Calculated properties

Compound & Symmetry & Case & Functional & Result & lab value \\
\hline
cubic KAlO2 & - & - & DFT-r2SCAN & electronic permittivity 2.49; lowest optical vibration at Γ -177 cm⁻¹; highest vibration at Γ, with the longitudinal shift 1024 cm⁻¹ & - \\
TlAg4Te4 & C2/m & - & r2SCAN+rVV10 & calculated band gap 0.0 eV & - \\
Na3LuI6 & C2 & - & r2SCAN+rVV10 & density 4.54 g/cm³; energy above competing phases 26 meV/atom; cohesive energy 3.14 eV/atom & - \\
K2TlAsS3 & P2_13 & - & DFT-PBEsol & net magnetic moment 0.0 μB per atom & - \\
PbI2 & C2/m & - & r2SCAN+rVV10 & formation energy -0.7 eV per atom & PbI2 (P-3m1): formation enthalpy = -175.5 kJ/mol (standard enthalpy quoted from a thermochemical table) \\
CeCu2P2 & P-3m1 & temperature: 600, carriers: holes, doping: 21 & DFT-r2SCAN & share of polar phonons in the pure crystal's scattering of holes at 600 K 77 %; holes' deformation potential 1.1 eV; electronic permittivity, as AMSET was given it 29.3; static permittivity, as AMSET was given it 37.9; polar phonon's effective energy 29 meV & - \\
K2BaBiH & P4/mmm & - & DFT-r2SCAN & calculated band gap 0.8 eV & - \\
MgNi3Be2 & P6/mmm & - & DFT-r2SCAN & net magnetic moment 0.0 μB per atom & - \\
antiperovskite Ba3SnO & - & - & DFT-HSE06 & calculated band gap 0.0 eV & - \\
Mg7H12F2 & C2/m & - & DFT-HSE06 & calculated band gap 5.0 eV & - \\
Ca3MgGe5O14 & P321 & - & a learned potential, harmonic, on a structure that the potential relaxed and DFT didn't & lowest optical phonon at Γ (negative if imaginary) by a learned potential 74 cm⁻¹; highest phonon at Γ without the LO shift by a learned potential 871 cm⁻¹; lowest phonon among the waves that double the cell (negative if imaginary) by a learned potential 56 cm⁻¹; most imaginary phonon (negative, or 0 if there is none) by a learned potential 0 cm⁻¹; top of the phonon spectrum by a learned potential 921 cm⁻¹; mean phonon frequency by a learned potential 400 cm⁻¹ & - \\
RbVTeO6 & C2 & - & DFT-r2SCAN & density 4.76 g/cm³; energy above competing phases 13 meV/atom; cohesive energy 4.61 eV/atom & - \\